Simulation summary

According to PBE, MoCu2Al (P4/mmm) has a mean atomic volume of 13 A^3/atom.

According to LDA, TaZrNb2W2 (Pmma) has a mean atomic volume of 18 A^3/atom.

Experimentally, ZrOS (P213) has a volume of 15.40 Å³/atom (diffraction). According to SevenNet-0+D3(BJ) (machine-learned potential), tetragonal ZrOS has a mean atomic volume of 14 A^3/atom.

At the rev-vdW-DF2 level, GeSb2STe3 (R3m) shows a mean atomic volume of 29 A^3/atom.

At the rev-vdW-DF2 level, LaYO3 (P3m1) shows a mean atomic volume of 15 A^3/atom.

At the PBE level, Li4PCl (R-3m) shows a mean atomic volume of 19 A^3/atom.

Experimentally, NbN (Fm-3m) has a volume of 10.52 Å³/atom (diffraction). At the r2SCAN level, zinc-blende NbN shows a mean atomic volume of 13 A^3/atom.

At the LDA level, Al3InN2P2 (R3m) shows a mean atomic volume of 16 A^3/atom.

As measured, K4ZnP2 (R-3m) has a volume of 34.53 Å³/atom (diffraction). According to PBE, K4ZnP2 (R-3m) has a mean atomic volume of 35 A^3/atom.

According to MACE-MPA-0+D3(BJ) (machine-learned potential), ordered WS1.5Se0.5 (Pm) has a mean atomic volume of 18 A^3/atom.

According to PBEsol, MgHfO3 (I4/mcm) has a mean atomic volume of 12 A^3/atom.

According to PBE, Ba2ZrHfO6 (P4/mmm) has a mean atomic volume of 15 A^3/atom.

At the PBEsol level, OsRhAl2 (Fm-3m) shows a mean atomic volume of 13 A^3/atom.

At the PBEsol level, Sc2InGa2N5 (Imm2) shows a mean atomic volume of 11 A^3/atom.

At the PBEsol level, CsTlMg2Cl6 (P-6m2) shows a mean atomic volume of 26 A^3/atom.

According to MACE-MPA-0 (machine-learned potential), MgZnGeSiO6 (R3) has a mean atomic volume of 10 A^3/atom.